Calculated properties

Within DD-r2SCANH with spin-orbit coupling, Pb2PtI6 (C2/m) is found to have an excess of the least direct gap over the band gap by DD-r2SCANH of 0.21 eV. Within r2SCAN+U, Mn2Cr5O12 (Cc) is found to have a lead of parallel spins over the best other order of 17 meV per magnetic atom. Within DFT (r2SCAN), Tm2LuScO6 (R3) is found to have a density of 8.24 g/cm³ and an energy above competing phases of 52 meV/atom. FeNi2Al3 (P-3m1) (double counting: fixed, kelvin: 600) was studied in PBEsol+DMFT at 600 K with a fixed double counting, where its magnetic ions' share of the states at the poorer edge of the gap by DMFT, taken as 0 if there is no gap or a wide band sets it equals 0.0 %. Cs2Mg4SiSb2 (I4/mmm) was studied in DFT (r2SCAN), where its volume equals 31 Å³ per atom. Pb2(C2O4)F2 (C2/m) was studied in r2SCAN+rVV10, where its energy of formation equals -1.7 eV per atom. RbNiWCl6 (Pmma) was studied in r2SCAN+U+rVV10, where its density equals 3.60 g/cm³ and its energy above competing phases equals 74 meV/atom. Hg2P2Se5S (Cc) was studied in r2SCAN+rVV10, where its calculated band gap equals 1.5 eV. Within DFT (LDA), lead titanate (PbTiO3) (Pm-3m) is found to have an energy of formation of -2.6 eV per atom. In experiments on PbTiO3 (P4mm), the formation enthalpy is -1194 kJ/mol (298 K, Kubaschewski's thermochemical tables). Fe3CrO6 (R3) was studied in r2SCAN+U, where its largest atomic moment equals 3.91 μB, its magnetisation equals 0.23 T and its lead of parallel spins over the best other order equals -194 meV per magnetic atom. Within DFT (r2SCAN), LaMnSb (P4/nmm) is found to have an energy of formation of -0.7 eV per atom. Within DFT (r2SCAN), RbNbO3 (P-1) is found to have a density of 4.30 g/cm³ and a cohesive energy of 5.87 eV/atom.